DFT results

When BeSe (F-43m) is measured, the highest zone-centre phonon is 501 cm⁻¹ (film, Raman scattering). When BeSe (beryllium selenide) (space group P4/nmm) is calculated with r²SCAN+D3(BJ) (remark: without LO-TO splitting), the highest-frequency Γ mode without LO–TO splitting is 619 cm^-1.
When SrGa4O7 (strontium gallium oxide) (space group C2/c) (-0.8% uniaxial strain along [001]) is calculated with N12-SX, the computed minimum direct band gap is 4.588 eV.